DFT results

[DFT-PBEsol] TaNbCP (P-6m2, hexagonal), (11-20) slab, 4.0 Å film: work function = 4.67 eV
[DFT-PBE] SnSi2 (C2/m, monoclinic), (100) slab, 18.5 Å film, hydrogen-capped: ionisation energy = 4.40 eV
[SevenNet-0+D3(BJ) (machine-learned potential)] Ga3AlAs2Sb2 (P3m1, trigonal), (11-20) slab, 10.5 Å film: surface energy σ = 0.62 J/m2
[PBEsol+D3(BJ)] GeSiO4 (P21, monoclinic), (001) slab, 14.3 Å film: ionisation energy = 7.92 eV
[DFT-PBEsol] Sr2MgWO6 (I4/m), (100) surface, 11.1 Å film: ionisation energy = 5.47 eV
[DFT-PBE] NbMoN2 (P3m1, trigonal), (11-20) slab, 4.4 Å film: surface energy σ = 2.46 J/m2
[DFT-PBE] lithium iodide (Fm-3m, cubic), (110) slab, 8.5 Å film: electron affinity χ = 2.20 eV [experiment: LiI (Fm-3m): electron affinity 1.4 eV]
[PET-MAD-S 1.6 (machine-learned potential)] matlockite (PbFCl) (P4/nmm): cell volume per atom = 20.5 A^3/atom [experiment: volume 20.31 Å³/atom (diffraction)]
[PET-OMat-S (machine-learned potential)] HfSnS4 (Imma, orthorhombic): B_0 = 37 GPa
[vdW-DF-C09] FeB-type titanium monosilicide, (100) slab, 6.5 Å film (remark: doubtful: it includes the strain energy of another functional's geometry): surface energy σ = 2.79 J/m2
[DFT (LDA)] Mg2SiGeAs4 (I-4, tetragonal): CBM effective mass = 0.49 m_0
[SevenNet-l3i5 (machine-learned potential)] YAuO2 (P63/mmc, hexagonal), substitutional F on the O site, under -1.5% of biaxial strain in the (0001) plane, 1 in 16: substitution energy E_sub = -0.19 eV
[PBEsol+D3] Cd2Zn3S3Te2 (R3m, rhombohedral), neutral vacancy on the Te sublattice (site 2 of 2), 30-atom cell: calculated largest eigenvalue gap in the neighborhood of the Fermi level = 0.742 eV, calculated HOMO-LUMO gap = 0.742 eV
[WC] B2 MgSc (Pm-3m), (110) surface, 10.1 Å film: electronic DOS g(E_F) = 1.697 states/eV per atom
[DFT-PBE] GeC (R-3m), (11-20) surface, 6.5 Å film: average nearest-neighbour interatomic distance = 1.720 Å, slab thickness d between the centres of the outermost atoms = 5.267 Å, minimum atomic pair distance r_min = 1.323 Å
[DFT-PBE] Ba2ScCAs (P-6m2), (11-20) surface, 6.3 Å film: average nearest-neighbour interatomic distance = 2.731 Å, slab thickness d between the centres of the outermost atoms = 4.983 Å, minimum atomic pair distance r_min = 2.078 Å
[r2SCAN+D3(BJ)-ATM] TiNbCN (P-1), neutral N vacancy (next to 2 Nb and 4 Ti), 32-atom cell: density of states N(E) averaged over approximately E_F ± 0.4 eV = 0.356 states/eV per atom
[PET-MAD-S 1.6+D3(BJ) (machine-learned potential)] Rb5Ca2As3 (I4/mmm, tetragonal): B_0 = 22 GPa
[revPBE] palladium (Fm-3m, cubic): cell volume per atom = 15.7 A^3/atom [experiment: volume 14.71 Å³/atom (diffraction)]
[DFT-PBE] GaAlSb2 (P-4m2): B_0 = 48 GPa
[SCAN] Na2ReI6 (R-3, rhombohedral): maximum site-projected spin moment = 2.315 μ_B
[DFT (r2SCAN)] TaNbN2 (Cm, monoclinic): density of states N(E) averaged over approximately E_F ± 0.4 eV = 0.115 states/eV per atom
[HSE06@PBE] sulphur (P3221, trigonal), Sb at a substitutional site, 1 in 27: calculated HOMO-LUMO gap = 1.540 eV, total spin magnetic moment of the cell = 1 μ_B, maximum site-projected spin moment = 0.282 μ_B
[PET-OMat-S+D3(BJ) (machine-learned potential)] Mo4S7Se (P3m1, trigonal), neutral Se antisite on the Mo site (site 2 of 4), 48-atom cell, from the pure elements: E_f = 5.82 eV